First-principles data

When Zr2SnSiO8 in I-4m2, tetragonal is calculated with RPBE, the calculated bandgap is 3.52 eV.
When Mg3ZnSe2S2 in Cmmm is calculated with r2SCAN, the calculated bandgap is 1.71 eV.
Experimentally, HfTiO4 (orthorhombic, Pbcn) has an optical gap of 3.42 eV (film, as deposited, indirect allowed transition, XPS Hf:Ti 0.48:0.52, optical absorption). When the (110) surface of hafnium titanium oxide (HfTiO4) in I4_1md, tetragonal (thickness t = 9.4 Å) is calculated with PBEsol, the calculated bandgap is 2.96 eV.
When the (010) surface of V-Sn compound VSn2 in Fddd, orthorhombic (thickness t = 9.5 Å) is calculated with r2SCAN, the calculated bandgap is 0.00 eV.
When SnPbGe2Se4 in Pm, monoclinic is calculated with HSE06@PBE, the calculated bandgap is 1.17 eV.
Measurements on bulk CoTi (Pm-3m) find a band gap of 0 eV (a metal, no gap). We ran RPBE on the (110) surface of Co-Ti compound CoTi in Pm-3m, cubic (thickness t = 4.2 Å) (remark: doubtful) and found that its calculated bandgap is 0.00 eV.
We ran PBE on zinc cadmium sulfide (Zn5CdS6) in P31m, trigonal and found that its calculated bandgap is 1.83 eV.
Experimentally, In0.5Ga0.5N (alloy, wurtzite, P63mc) has a band gap of 1.75 eV (film, 295 K, optical absorption). When InGaN2 in Pmc21 is calculated with HSE06@PBE, the calculated bandgap is 1.55 eV.
When yttrium chloride (YCl3) in P6_3/m, hexagonal is calculated with B3LYP, the calculated bandgap is 5.66 eV.
When a slab cut parallel to the (101) plane of GeO2 (thickness t ≈ 7 Å) is calculated with PBEsol, the calculated bandgap is 2.25 eV.
When silver technetium oxide (AgTcO4) in I4_1/a, tetragonal is calculated with HSE06, the calculated bandgap is 2.16 eV.
We ran PBE on the (110) surface of Fe-Co-Pd compound Fe2CoPd in P4/mmm, tetragonal (thickness t = 7.8 Å) and found that its calculated bandgap is 0.00 eV.
In experiments on ZnSe (F-43m), the band gap is 2.7 eV (p-type). We ran PBEsol on the (110) surface of zinc selenide (ZnSe) (thickness t = 11.9 Å) and found that its calculated bandgap is 1.71 eV.
Experimentally, PbSeO3 (P21/m) has a band gap of 3.17 eV. When PbSeO3 in P21/m is calculated with HSE06@PBE, the calculated bandgap is 3.90 eV.
When InAlPAs in R3m is calculated with RPBE+D3, the calculated bandgap is 0.75 eV.
When the (010) surface of indium gallium antimonide (In3GaSb4) in Cm, monoclinic (thickness t = 6.9 Å) is calculated with PBE, the calculated bandgap is 0.26 eV.
We ran RPBE on Hf3Zr2S10 in C2/m and found that its calculated bandgap is 0.74 eV.
In the lab, bulk TiO2 (phase not stated) shows a band gap of 3.2 eV. When the (010) surface of titanium oxide (TiO2) in Pnma, orthorhombic (thickness t = 5.6 Å) is calculated with PBE, the calculated bandgap is 3.38 eV.
We ran PBEsol on the (100) surface of ThAgPO in P4/nmm (7.9 Å film) and found that its calculated bandgap is 0.00 eV.
We ran optB88-vdW on a two-dimensional structure of hafnium selenide (HfSe2) and found that its calculated bandgap is 0.73 eV.
When RbO3Cl in R3m, rhombohedral is calculated with GW (G0W0@PBEsol), the calculated bandgap is 8.46 eV.
When a (11-20) film of TaN (about 7 Å thick, with Nb for the outermost Ta) is calculated with PBEsol, the calculated bandgap is 0.00 eV.
When scandium gallium aluminum oxide (ScGa2AlO6) in R3, rhombohedral is calculated with PW91, the calculated bandgap is 3.33 eV.
We ran PBEsol on the (100) surface of Ru-Rh compound RuRh in C2, monoclinic (thickness t = 9.1 Å) and found that its calculated bandgap is 0.00 eV.